Formula, Space group, Method, Remark, Result, measured
Ca2N, #166, DFT-r2SCAN, -, volume 23.9 Å³ per atom, "volume = 24.02 Å³/atom (298 K, diffraction)"
zinc-blende CdTe, F-43m, vdW-DF2, without LO-TO splitting, highest zone-center phonon frequency 119 cm⁻¹, highest zone-centre phonon = 141 cm⁻¹ (Raman scattering)
MnCuO2, #12, vdW-DF-cx, in its own antiferromagnetic order, net magnetic moment 0.00 μB per atom, -
Au3Ba4Ge20, #223, r2SCAN0, -, volume 23.2 Å³ per atom, volume = 23.32 Å³/atom (diffraction)